Nb4NiSi (space group P4/mcc, no. 124) by DFT-r2SCAN -> dω/dP of the highest-frequency phonon 3.9 cm-1/GPa, Grueneisen coefficient of the highest-lying vibrational mode 1.75, lowest Grüneisen parameter among modes from 50 cm-1 upward 0.8, incompressibility 199 GPa
trigonal Te by r2SCAN+rVV10 -> dω/dP of the highest-frequency phonon -2.9 cm-1/GPa, Grueneisen coefficient of the highest-lying vibrational mode -0.40, lowest Grüneisen parameter among modes from 50 cm-1 upward -1.3, incompressibility 20 GPa [observed: bulk modulus 23 GPa (298 K)]
Cu3Mo2O10 (space group P21/c, no. 14) by DFT-r2SCAN -> dω/dP of the highest-frequency phonon 0.0 cm-1/GPa, Grueneisen coefficient of the highest-lying vibrational mode 0.00, lowest Grüneisen parameter among modes from 50 cm-1 upward -2.7, incompressibility 32 GPa
La4Pb3 (space group I-43d, no. 220) by DFT-r2SCAN -> dω/dP of the highest-frequency phonon 3.3 cm-1/GPa, Grueneisen coefficient of the highest-lying vibrational mode 1.30, lowest Grüneisen parameter among modes from 50 cm-1 upward 0.5, incompressibility 46 GPa
Lu2SiO5 (space group P21/c, no. 14) by DFT-r2SCAN -> dω/dP of the highest-frequency phonon 11.5 cm-1/GPa, Grueneisen coefficient of the highest-lying vibrational mode 1.20, incompressibility 106 GPa [observed: Lu2SiO5 (C2/c): bulk modulus 135 GPa]
Ba2ZnB6O12 (space group P-1, no. 2) by DFT-r2SCAN -> dω/dP of the highest-frequency phonon 4.9 cm-1/GPa, Grueneisen coefficient of the highest-lying vibrational mode 0.10, incompressibility 32 GPa
BaSrTa2O7 (space group Immm, no. 71) by DFT-r2SCAN -> dω/dP of the highest-frequency phonon 4.7 cm-1/GPa, Grueneisen coefficient of the highest-lying vibrational mode 0.66, lowest Grüneisen parameter among modes from 50 cm-1 upward 0.15, incompressibility 122 GPa
NiAs-type CuSn by DFT-r2SCAN -> dω/dP of the highest-frequency phonon 5.9 cm-1/GPa, Grueneisen coefficient of the highest-lying vibrational mode 2.32, lowest Grüneisen parameter among modes from 50 cm-1 upward 2.1, incompressibility 90 GPa
CaPdPt2O6 (space group Cmmm, no. 65) by DFT-r2SCAN -> dω/dP of the highest-frequency phonon 5.5 cm-1/GPa, Grueneisen coefficient of the highest-lying vibrational mode 1.66, lowest Grüneisen parameter among modes from 50 cm-1 upward 0.3, incompressibility 201 GPa
ordered ZnTe0.25Se0.75 (space group P-43m, no. 215) by r2SCAN+rVV10 -> dω/dP of the highest-frequency phonon 6.8 cm-1/GPa, Grueneisen coefficient of the highest-lying vibrational mode 2.09, lowest Grüneisen parameter among modes from 50 cm-1 upward -1.4, incompressibility 63 GPa
AgCrTe2 (space group R3m, no. 160) by r2SCAN+rVV10 -> dω/dP of the highest-frequency phonon 5.4 cm-1/GPa, Grueneisen coefficient of the highest-lying vibrational mode 1.32, lowest Grüneisen parameter among modes from 50 cm-1 upward 1.32, incompressibility 58 GPa
Sr2Zr7O16 (space group R-3, no. 148) by DFT-r2SCAN -> dω/dP of the highest-frequency phonon 5.0 cm-1/GPa, Grueneisen coefficient of the highest-lying vibrational mode 1.21, lowest Grüneisen parameter among modes from 50 cm-1 upward 0.89, incompressibility 187 GPa
tetrataenite (FeNi) by DFT-r2SCAN -> dω/dP of the highest-frequency phonon 3.1 cm-1/GPa, Grueneisen coefficient of the highest-lying vibrational mode 1.95, lowest Grüneisen parameter among modes from 50 cm-1 upward 1.74, incompressibility 192 GPa
stannite Cu2ZnGeTe4 by r2SCAN+rVV10 -> dω/dP of the highest-frequency phonon 5.0 cm-1/GPa, Grueneisen coefficient of the highest-lying vibrational mode 1.25, lowest Grüneisen parameter among modes from 50 cm-1 upward -1.8, incompressibility 57 GPa
Sr2CrMoO6 (space group C2/m, no. 12) by r2SCAN+U -> dω/dP of the highest-frequency phonon 5.4 cm-1/GPa, Grueneisen coefficient of the highest-lying vibrational mode 1.17, lowest Grüneisen parameter among modes from 50 cm-1 upward 0.31, incompressibility 178 GPa
LaIr2B2C (space group I4/mmm) by DFT-r2SCAN -> dω/dP of the highest-frequency phonon 7.2 cm-1/GPa, Grueneisen coefficient of the highest-lying vibrational mode 1.40, lowest Grüneisen parameter among modes from 50 cm-1 upward 1.1, incompressibility 227 GPa
TaMn2 (space group P63/mmc) by DFT-r2SCAN (remark: In frozen waves, with the same functional and other k-points, the mode nearest to the one at 90 cm⁻¹ lies at 102, so that frequency is doubtful) -> dω/dP of the highest-frequency phonon 3.1 cm-1/GPa, Grueneisen coefficient of the highest-lying vibrational mode 1.03, lowest Grüneisen parameter among modes from 50 cm-1 upward 0.0, incompressibility 118 GPa
wurtzite AlSb by r2SCAN+rVV10 -> dω/dP of the highest-frequency phonon 6.7 cm-1/GPa, Grueneisen coefficient of the highest-lying vibrational mode 1.17, lowest Grüneisen parameter among modes from 50 cm-1 upward 0.9, incompressibility 57 GPa [observed: AlSb (F-43m): bulk modulus 58.17 GPa]
Ca2AlF7 (space group Pnma) by DFT-r2SCAN -> dω/dP of the highest-frequency phonon 7.2 cm-1/GPa, Grueneisen coefficient of the highest-lying vibrational mode 0.82, lowest Grüneisen parameter among modes from 50 cm-1 upward -4.1, incompressibility 78 GPa
alpha-MnAs (space group P63/mmc) by DFT-r2SCAN -> dω/dP of the highest-frequency phonon 4.6 cm-1/GPa, Grueneisen coefficient of the highest-lying vibrational mode 1.17, lowest Grüneisen parameter among modes from 50 cm-1 upward 1.17, incompressibility 68 GPa [observed: bulk modulus 28.8 GPa (single crystal, Reuss value from compliances measured by Dörfler and Bärner)]
ordered Cd0.25Zn0.75Se (space group P-43m, no. 215) by DFT-r2SCAN -> dω/dP of the highest-frequency phonon 6.8 cm-1/GPa, Grueneisen coefficient of the highest-lying vibrational mode 2.03, lowest Grüneisen parameter among modes from 50 cm-1 upward -1.7, incompressibility 61 GPa
Bi2Nb3S6 (space group P63/mcm) by DFT-r2SCAN -> dω/dP of the highest-frequency phonon 5.0 cm-1/GPa, Grueneisen coefficient of the highest-lying vibrational mode 0.85, lowest Grüneisen parameter among modes from 50 cm-1 upward 0.22, incompressibility 73 GPa
CrB-type ScSi (space group Cmcm) by DFT-r2SCAN -> dω/dP of the highest-frequency phonon 6.0 cm-1/GPa, Grueneisen coefficient of the highest-lying vibrational mode 1.62, lowest Grüneisen parameter among modes from 50 cm-1 upward 1.17, incompressibility 107 GPa
tetragonal La2CoO4 (space group I4/mmm) by r2SCAN+U -> dω/dP of the highest-frequency phonon 8.4 cm-1/GPa, Grueneisen coefficient of the highest-lying vibrational mode 1.92, lowest Grüneisen parameter among modes from 50 cm-1 upward 0.73, incompressibility 154 GPa
LaScGe (space group I4/mmm, no. 139) by DFT-r2SCAN -> dω/dP of the highest-frequency phonon 3.9 cm-1/GPa, Grueneisen coefficient of the highest-lying vibrational mode 1.03, lowest Grüneisen parameter among modes from 50 cm-1 upward 0.6, incompressibility 65 GPa
TlYbS2 (space group R-3m) by DFT-r2SCAN -> dω/dP of the highest-frequency phonon 3.4 cm-1/GPa, Grueneisen coefficient of the highest-lying vibrational mode 0.65, lowest Grüneisen parameter among modes from 50 cm-1 upward 0.65, incompressibility 48 GPa
CaCr2Al20 (space group Fd-3m, no. 227) by DFT-r2SCAN -> dω/dP of the highest-frequency phonon 7.3 cm-1/GPa, Grueneisen coefficient of the highest-lying vibrational mode 1.54, lowest Grüneisen parameter among modes from 50 cm-1 upward 0.7, incompressibility 88 GPa
orthorhombic SnWO4 by DFT-r2SCAN -> dω/dP of the highest-frequency phonon 4.0 cm-1/GPa, Grueneisen coefficient of the highest-lying vibrational mode 0.33, lowest Grüneisen parameter among modes from 50 cm-1 upward -9.4, incompressibility 82 GPa [observed: bulk modulus 73.6 GPa (synchrotron powder XRD in a diamond-anvil cell)]
Y3MnGaS7 (space group P63, no. 173) by DFT-r2SCAN -> dω/dP of the highest-frequency phonon 6.5 cm-1/GPa, Grueneisen coefficient of the highest-lying vibrational mode 1.05, lowest Grüneisen parameter among modes from 50 cm-1 upward -0.3, incompressibility 62 GPa
La2Cu2O5 (space group Pbam, no. 55) by DFT-r2SCAN -> dω/dP of the highest-frequency phonon 6.7 cm-1/GPa, Grueneisen coefficient of the highest-lying vibrational mode 1.54, lowest Grüneisen parameter among modes from 50 cm-1 upward 0.46, incompressibility 135 GPa
hexagonal Ge2Sb2Te5 (space group P-3m1) by r2SCAN+rVV10 -> dω/dP of the highest-frequency phonon 1.4 cm-1/GPa, Grueneisen coefficient of the highest-lying vibrational mode 0.21, lowest Grüneisen parameter among modes from 50 cm-1 upward 0.0, incompressibility 29 GPa [observed: bulk modulus 44 GPa (trigonal, Birch-Murnaghan fit)]
Sb2TeS2 (space group R3m, no. 160) by r2SCAN+rVV10 -> dω/dP of the highest-frequency phonon 3.0 cm-1/GPa, Grueneisen coefficient of the highest-lying vibrational mode 0.39, lowest Grüneisen parameter among modes from 50 cm-1 upward 0.04, incompressibility 33 GPa